Simulation summary

## Co3Pu4Y in I4/mcm
SevenNet-0 (machine-learned potential) results
remark: doubtful: it relaxed to a cell whose proportions differ from the given one's by over 8%; without LO-TO splitting
highest optical phonon frequency at Γ: 247 cm-1

## AuCoO6Y2 in R-3
PET-OMat-S (machine-learned potential) results
remark: without LO-TO splitting
highest optical phonon frequency at Γ: 523 cm-1

## C4CrHfTi2 in C2/m
PBEsol results
remark: without LO-TO splitting
highest optical phonon frequency at Γ: 738 cm-1

## Hg2MgTe3 in P-3m1
HSE06 results
remark: without LO-TO splitting
highest optical phonon frequency at Γ: 187 cm-1

## Co6NiPt in C2/m
PBEsol results
remark: without LO-TO splitting
highest optical phonon frequency at Γ: 261 cm-1

## Ba2Bi2S7 in Imma
MACE-MPA-0 (machine-learned potential) results
remark: without LO-TO splitting
highest optical phonon frequency at Γ: 309 cm-1

## Br2LiO4Sb3 in Amm2
r2SCAN+D4 results
remark: without LO-TO splitting
highest optical phonon frequency at Γ: 562 cm-1

## CdMg6Rh4Si4Zn in Cm
SevenNet-l3i5 (machine-learned potential) results
remark: without LO-TO splitting
highest optical phonon frequency at Γ: 308 cm-1

## OPSe in I4/mmm
MACE-MPA-0 (machine-learned potential) results
remark: without LO-TO splitting
highest optical phonon frequency at Γ: 411 cm-1

## In3P2Sb in P31m
PET-OMAD-S (machine-learned potential) results
remark: without LO-TO splitting
highest optical phonon frequency at Γ: 322 cm-1
experimental value: In3P2Sb (alloy, F-43m): highest zone-centre phonon 295 cm⁻¹ (film, room-temperature Raman scattering)

## Ni5Cu4Sn2Sb in P3m1
MACE-MPA-0 (machine-learned potential) results
remark: without LO-TO splitting
highest optical phonon frequency at Γ: 205 cm-1

## LiPdPtZn in I4/mmm
PBEsol results
remark: without LO-TO splitting
highest optical phonon frequency at Γ: 463 cm-1

## CaRh2Sn7 in I4/mmm
PBEsol results
remark: without LO-TO splitting
highest optical phonon frequency at Γ: 189 cm-1

## PbSn4 in P-3m1
MACE-MPA-0 (machine-learned potential) results
remark: without LO-TO splitting
highest optical phonon frequency at Γ: 87 cm-1

## Rb2RuI6 in Fm-3m
MACE-MPA-0 (machine-learned potential) results
remark: without LO-TO splitting
highest optical phonon frequency at Γ: 143 cm-1

## Au2CuSb4 in R-3m
PBEsol results
remark: without LO-TO splitting
highest optical phonon frequency at Γ: 161 cm-1